Calculated properties

formula & space group & case & theory & remark & result & observed \\
\hline
CsAu & P6₃/mmc & - & r²SCAN & - & enthalpy of formation -0.24 eV atom⁻¹ & - \\
Co₄Pd & R3̄m & - & r2SCAN+rVV10 & - & enthalpy of formation 0.08 eV atom⁻¹ & - \\
MgSe & P4₂22 & - & r²SCAN & - & bulk modulus 28 GPa & MgSe (Fm-3m): bulk modulus = 62.8 GPa (powder, energy-dispersive X-ray diffraction under pressure) \\
K₂SiN₂ & P2₁/c & - & the learned potential PET-MAD, at its own relaxed structure and not DFT's & - & volume after relaxation with a machine learning potential 16.10 Å^3/atom; formation energy from a machine learning potential at its own optimized geometries -0.599 eV atom⁻¹; machine-learned force field energy above the hull of competing phases at MLFF-optimised geometries 120 meV/atom & - \\
CsCl-type FeRh(211) & - & - & r²SCAN & - & surface energy γ 2.34 J m⁻² & - \\
Zr6MnRu3Ga2O2 & Imm2 & - & r²SCAN & - & enthalpy of formation -1.24 eV atom⁻¹ & - \\
RuNb₂O₇ & P2₁2₁2 & - & r2SCAN+rVV10 & - & net magnetic moment μ 0.00 μB per atom & - \\
MgCo₂O₃ & I4/mmm & - & r2SCAN+U & - & net magnetic moment μ 0.00 μB per atom & - \\
ZrTe(110) & I4₁md & - & r²SCAN & - & workfunction 3.42 eV & - \\
Nb₇Ge & C2/m & - & r²SCAN & - & density 8.51 g/cm³; formation energy ΔEcp relative to the most competing phases 87 meV/atom; E_coh per atom 6.22 eV atom⁻¹; electronic density of states at the Fermi level N(EF) 0.90 per eV per atom & - \\
Sc₂Zr₄O₈Se₂S & P3̄m1 & - & the Wannier-Mott model (on r2SCAN's masses and permittivity) & by the Wannier-Mott model & theoretical exciton binding energy Eb accounted for in the optical band gap 0.16 eV & - \\
MoFe₃Au₃ZnSn & P3m1 & - & r²SCAN & - & maximum magnetic moment on an individual atom 3.20 μB; saturation magnetization 0.00 T; modulus of the electron spin polarization P(EF) 0.00 %; energy of the lowest non-ferromagnetic order relative to the ferromagnetic state -94 meV per magnetic atom & - \\
CuCd₃O₄ & P4̄m2 & start: HSE06 & DFT (HSE06) & - & bandgap of the HSE06 calculation used as input to G0W0 0.96 eV & - \\
KCo₃Ru₄O₁₂ & Im3̄ & - & r²SCAN & - & cell volume per atom 10.2 Å^3/atom & - \\
HfCoNi₄(211) & F4̄3m & - & r²SCAN & - & surface energy γ 2.47 J m⁻² & - \\
BiGeTe & P3̄m1 & start: HSE06 & G0W0 from HSE06 with spin-orbit coupling & - & energy margin of the topological classification (G0W0) 0.25 eV; signed inversion gap at the G0W0 level (negative when bands are inverted) -0.92 eV; lasting inversion energy from one-shot GW -0.25 eV & - \\
Ti3Ta2Fe10Sn5 & I4/mmm & - & r²SCAN & - & enthalpy of formation -0.08 eV atom⁻¹ & - \\
Fe₂Rh₃Si & P3̄m1 & double counting: fixed, bands: r2scan, kelvin: 600 & r2SCAN+DMFT at 600 K with a fixed double counting & - & DMFT magnetic-ion character of the band-edge states (lesser of the two edge values, 0 if there is no gap or a broad band defines it) 0.00 %; mean persistent Fe moment (DMFT) 2.80 μB & - \\
MoSe & P63/m & - & r2SCAN+rVV10 & - & net magnetic moment μ 0.00 μB per atom & - \\
ZnWSiN4 & R3m & - & r²SCAN & the magnetic order is undecided & net magnetic moment μ 0.04 μB per atom & - \\
Rh2CCl2 & P-3m1 & - & r²SCAN & - & cell volume per atom 16.3 Å^3/atom & - \\
ZrMnAs₂(011̄3) & P3̄m1 & - & r²SCAN & - & surface energy γ 0.64 J m⁻² & - \\
Ca₃Zn₂S₅ & Pnma & - & r²SCAN & - & cell volume per atom 21.9 Å^3/atom & - \\
TlNiInI₆ & P1̄ & - & r2SCAN+U+rVV10 & - & theoretical electronic band gap 1.60 eV & - \\
TeSe5 & C2 & - & HSE06 & - & theoretical electronic band gap 1.37 eV & - \\
Ru2CuSn & P3 & - & r²SCAN & - & cell volume per atom 14.9 Å^3/atom & - \\
CoAs & P4/nmm & - & r2SCAN+rVV10 & - & cell volume per atom 17.6 Å^3/atom & CoAs (Cmcm): volume = 13.43 Å³/atom (diffraction) \\
ScIr3B2 & P6/mmm & - & r²SCAN & - & shear modulus of elasticity 149 GPa; Young modulus 378 GPa & - \\
TaIrSi & Pnma & - & r²SCAN & - & cell volume per atom 14.7 Å^3/atom & volume = 14.64 Å³/atom (diffraction) \\
ScMo & Pm3̄m & - & r²SCAN & - & cell volume per atom 18.8 Å^3/atom & - \\
KSr₂Ni₂O₆ & I4/mmm & - & r2SCAN+U & - & bulk modulus 87 GPa & - \\
MgTa & Cmme & - & r²SCAN & - & density 8.67 g/cm³; formation energy ΔEcp relative to the most competing phases 56 meV/atom; E_coh per atom 4.78 eV atom⁻¹; electronic density of states at the Fermi level N(EF) 0.81 per eV per atom & - \\